CdCa$_2$As$_2$ (space group Cmc2$_1$), (110) surface, 12.4 Å film | HSEsol | calculated smallest direct gap 1.234 eV [measured: bulk CdCa2As2 (Cmc21): band gap = 1.0 eV (UV/vis absorption)]
Pb2SeTe (space group C2/m) | PBEsol | calculated smallest direct gap 0.407 eV [measured: PbSe0.5Te0.5 (alloy, Fm-3m): band gap = 0.3 eV (300 K, optical gap)]
InAl3As2Sb2 (space group P3m1) | HSE06 | calculated smallest direct gap 0.411 eV | hole effective mass (harmonic mean over directions) 0.208 mₑ
ZnSnSSe (space group R3m), 2D slab, 3 layers | HSE06@PBE | calculated smallest direct gap 1.777 eV